Calculated properties

We ran non-SCC DFTB (tight binding) on SiO2 (silica) (P6_422) (+1.5% uniaxial strain along [1-100]) and found that its strain energy Es is 1.137 meV per atom and its uniaxial stress (tension positive) is 1.895 GPa.
When CaPbTe2 (P4/mmm) (+0.8% biaxial strain in the (001) plane) is calculated with LDA, the strain energy Es is 1.522 meV per atom and the direction-averaged in-plane stress σip (positive for tension) is 0.990 GPa.
When ordered Sn0.5Si0.5O2 (Pmn2_1) (+0.75% biaxial strain in the (100) plane) is calculated with PBEsol, the longest Sn–neighbour distance in the first coordination sphere is 2.102 Å and the perpendicular strain ε⊥ along the (100) normal is -0.491 %.
In experiments on Sr2MnWO6 (P21/c), the ordered moment is 4.54 μB (for Mn, 2.4 K, neutron powder diffraction). We ran PBEsol on cubic double perovskite Sr2MnWO6 and found that its maximum local spin moment is 3.610 Bohr magnetons.
When ordered Sc0.25In0.5Ga0.25N (Cm) is calculated with HSE06, the theoretical bandgap energy is 2.10 eV.
When ordered Sn0.25Si0.75O2 (C2) is calculated with rigid-ion Morse (force field), the bulk modulus is 10 GPa.
We ran LDA on ordered In0.5Ga0.5Sb (P3m1) (-3% biaxial strain in the (10-10) plane, other dimensions held) (remark: without LO-TO splitting) and found that its ω_max(Γ) is 230 1/cm.
When La2TiO5 (Pnma) (+1.6% uniaxial strain along [100]) is calculated with r2SCAN, the longest Ti–neighbour distance in the first coordination sphere is 2.023 Å and the mean ε_trans is -0.534 %.
We ran PBEsol on Ru4GeSi3 (R3) (+4.5% uniaxial strain along [0001]) and found that its atomic volume is 13.5 Å^3/atom.
We ran PBEsol on AlVO4 (aluminum vanadate) (I4_1/a) (remark: without LO-TO splitting) and found that its ω_max(Γ) is 826 1/cm.
When RhCo3 (P-6m2) (at 5 GPa) is calculated with PBEsol, the change in cell volume is -1.933 %.
We ran PET-OMAD-S (machine-learned potential) on HfGe2 (Cmcm) (+1% biaxial strain in the (001) plane, other dimensions held) and found that its strain energy Es is 2.702 meV per atom and its direction-averaged in-plane stress σip (positive for tension) is 2.421 GPa.